First-principles data

Au3TaSeS3 (space group R3m) | hybrid DFT (HSE06) | shear modulus (Hill average) 18.56 GPa | Young's modulus (Hill average) 47.16 GPa | energy of mixing from Au3TaSe4 and Au3TaS4 in the P-43m structure -2.836 meV/atom | Poisson's ratio (Hill average) 0.270 | longitudinal speed of sound in a polycrystal 2.843 km/s | transverse speed of sound in a polycrystal 1.595 km/s
La2Ir5Ni5 (space group Pmmm) | SevenNet-l3i5 (machine-learned potential) | shear modulus (Hill average) 64.53 GPa | Young's modulus (Hill average) 173.6 GPa | Poisson's ratio (Hill average) 0.345
Nb4VMn5 (space group P4/mmm) | PET-OMat-S (machine-learned potential) | shear modulus (Hill average) 87.94 GPa | Young's modulus (Hill average) 231.1 GPa | elastic constant C11 387.3 GPa | elastic constant C12 115.2 GPa | elastic constant C13 118.3 GPa | elastic constant C33 385.2 GPa
Ta12FeOsRu2 (space group Cm) | MACE-MPA-0 (machine-learned potential) | shear modulus (Hill average) 78.92 GPa | Young's modulus (Hill average) 214.4 GPa | highest zone-centre vibration of the computed cell 188.1 cm⁻¹ | energy of mixing from Ta6FeRu and Ta6OsRu in the C2/m structure -1.121 meV/atom | Poisson's ratio (Hill average) 0.358 | longitudinal speed of sound in a polycrystal 4.705 km/s
Y8CoAgAu (space group Cm) | PET-OMat-S (machine-learned potential) | shear modulus (Hill average) 19.08 GPa | Young's modulus (Hill average) 50.94 GPa | highest zone-centre vibration of the computed cell 168.9 cm⁻¹ | energy of mixing from Y8CoAg2 and Y8CoAu2 in the C2/m structure 0.600 meV/atom | Poisson's ratio (Hill average) 0.335 | longitudinal speed of sound in a polycrystal 3.552 km/s
TiTaNi2Al3Si (space group Pmm2) | MACE-MPA-0 (machine-learned potential) | shear modulus (Hill average) 58.56 GPa | Young's modulus (Hill average) 156.4 GPa | highest zone-centre vibration of the computed cell 375.1 cm⁻¹ | Poisson's ratio (Hill average) 0.335 | longitudinal speed of sound in a polycrystal 5.937 km/s | transverse speed of sound in a polycrystal 2.956 km/s
Zn2InAsN4 (space group Pmn21) | DFT (PBEsol) | shear modulus (Hill average) 75.31 GPa | Young's modulus (Hill average) 195.2 GPa | highest zone-centre vibration of the computed cell 742.0 cm⁻¹ | Poisson's ratio (Hill average) 0.296 | longitudinal speed of sound in a polycrystal 6.405 km/s | transverse speed of sound in a polycrystal 3.449 km/s
Mn6Rh5Pd (space group Cmmm) | MACE-MPA-0 (machine-learned potential) | shear modulus (Hill average) 70.24 GPa | Young's modulus (Hill average) 186.8 GPa | Poisson's ratio (Hill average) 0.330 | longitudinal speed of sound in a polycrystal 5.490 km/s | transverse speed of sound in a polycrystal 2.769 km/s | elastic Debye temperature 380.3 K
YScIn2N4 (space group P4mm) | PET-MAD-S 1.6+D3(BJ) (machine-learned potential) | shear modulus (Hill average) 114.6 GPa | Young's modulus (Hill average) 281.5 GPa | elastic constant C11 329.4 GPa | elastic constant C12 65.85 GPa | elastic constant C13 116.1 GPa | elastic constant C33 298.8 GPa
MgGa5O8 (space group F-43m) | GFN1-xTB (tight binding) | shear modulus (Hill average) 40.49 GPa | Young's modulus (Hill average) 108.4 GPa | elastic constant C11 152.2 GPa | elastic constant C12 92.15 GPa | elastic constant C44 49.45 GPa | Poisson's ratio (Hill average) 0.339
SiS2 (space group C2/c) | PET-OMat-S+D3(BJ) (machine-learned potential) | shear modulus (Hill average) 12.08 GPa | Young's modulus (Hill average) 29.62 GPa | Poisson's ratio (Hill average) 0.226
Cu2HgGeTe4 (space group Pmn21) | PET-OMAD-S+D3(BJ) (machine-learned potential) | shear modulus (Hill average) 19.53 GPa | Young's modulus (Hill average) 52.59 GPa | highest zone-centre vibration of the computed cell 228.6 cm⁻¹ | Poisson's ratio (Hill average) 0.346 | longitudinal speed of sound in a polycrystal 3.450 km/s | transverse speed of sound in a polycrystal 1.673 km/s
BaSr3Cd4Sb4Br4 (space group Pm) | PET-MAD-S 1.6 (machine-learned potential) | shear modulus (Hill average) 13.48 GPa | Young's modulus (Hill average) 34.09 GPa | highest zone-centre vibration of the computed cell 152.7 cm⁻¹ | Poisson's ratio (Hill average) 0.265 | longitudinal speed of sound in a polycrystal 2.849 km/s | transverse speed of sound in a polycrystal 1.612 km/s
H4NCl (space group P-43m) | DFT (r2SCAN) | shear modulus (Hill average) 14.78 GPa | Young's modulus (Hill average) 37.50 GPa | elastic constant C11 48.14 GPa | elastic constant C12 16.46 GPa | elastic constant C44 14.11 GPa | Poisson's ratio (Hill average) 0.269
Al3Ga3S6Te2Se (space group Cm) | PET-OMat-S (machine-learned potential) | shear modulus (Hill average) 21.34 GPa | Young's modulus (Hill average) 51.68 GPa | highest zone-centre vibration of the computed cell 406.9 cm⁻¹ | energy of mixing from AlGaS2Se and AlGaS2Te in the Cm structure 2.521 meV/atom | Poisson's ratio (Hill average) 0.211 | longitudinal speed of sound in a polycrystal 4.016 km/s
K2Al2SeSTe2 (space group C2) | DFT (PBEsol) | shear modulus (Hill average) 9.55 GPa | Young's modulus (Hill average) 25.31 GPa | highest zone-centre vibration of the computed cell 416.1 cm⁻¹ | Poisson's ratio (Hill average) 0.324 | longitudinal speed of sound in a polycrystal 3.324 km/s | transverse speed of sound in a polycrystal 1.694 km/s
CuNi3V4O14 (space group P1) | DFT (PBEsol) (remark: doubtful) | shear modulus (Hill average) 31.28 GPa | Young's modulus (Hill average) 84.65 GPa | highest zone-centre vibration of the computed cell 925.8 cm⁻¹ | largest spin moment on one atom 1.460 μB | energy of mixing from Cu2V2O7 and Ni2V2O7 in the C2/c structure -2.200 meV/atom | Poisson's ratio (Hill average) 0.353
MgAgP (space group F-43m) | PET-OMat-S (machine-learned potential) | shear modulus (Hill average) 32.01 GPa | Young's modulus (Hill average) 80.74 GPa | elastic constant C11 97.13 GPa | elastic constant C12 35.96 GPa | elastic constant C44 33.00 GPa | Poisson's ratio (Hill average) 0.261
Pt4Ag5 (space group I4/mmm) | EAM (force field) | shear modulus (Hill average) 45.64 GPa | Young's modulus (Hill average) 124.5 GPa | elastic constant C11 201.8 GPa | elastic constant C12 97.03 GPa | elastic constant C13 144.0 GPa | elastic constant C33 227.2 GPa
Ti4Ru2Fe4Ir2ZnGa3 (space group Fmm2) | MACE-MPA-0 (machine-learned potential) | shear modulus (Hill average) 92.54 GPa | Young's modulus (Hill average) 239.1 GPa | highest zone-centre vibration of the computed cell 246.2 cm⁻¹ | energy of mixing from Ti2RuFe2IrGa2 and Ti2RuFe2IrZn2 in the P-4m2 structure -1.124 meV/atom | Poisson's ratio (Hill average) 0.292 | longitudinal speed of sound in a polycrystal 5.673 km/s
Rh2B (space group Pnnm) | PET-MAD-S 1.6 (machine-learned potential) (remark: doubtful: it relaxed to a cell whose proportions differ from the given one's by over 8%) | shear modulus (Hill average) 66.03 GPa | Young's modulus (Hill average) 181.7 GPa | Poisson's ratio (Hill average) 0.376 | longitudinal speed of sound in a polycrystal 5.731 km/s | transverse speed of sound in a polycrystal 2.555 km/s | elastic Debye temperature 376.4 K
KI (space group Fm-3m) | AM05 | shear modulus (Hill average) 5.70 GPa | Young's modulus (Hill average) 14.43 GPa | elastic constant C11 24.18 GPa | elastic constant C12 3.31 GPa | elastic constant C44 3.71 GPa | Poisson's ratio (Hill average) 0.266 [experimental value: shear modulus 6.2 GPa (cubic), Young's modulus 15.34 GPa (NaCl structure, polycrystal, 298 K, Voigt-Reuss-Hill average of single-crystal constants, from single-crystal elastic constants), C11 27 GPa (single crystal, 298 K), C12 4.5 GPa (295 K), C44 3.75 GPa (single crystal, 295.55 K, Brillouin scattering), Poisson's ratio 0.265 (298.15 K)]
RhNi4Cu15 (space group P4/mmm) | MACE-MPA-0 (machine-learned potential) | shear modulus (Hill average) 54.89 GPa | Young's modulus (Hill average) 145.9 GPa | elastic constant C11 176.3 GPa | elastic constant C12 123.9 GPa | elastic constant C13 126.2 GPa | elastic constant C33 173.1 GPa
Sb6STe8 (space group Cm) | PET-OMAD-S+D3(BJ) (machine-learned potential) | shear modulus (Hill average) 20.22 GPa | Young's modulus (Hill average) 52.98 GPa | Poisson's ratio (Hill average) 0.310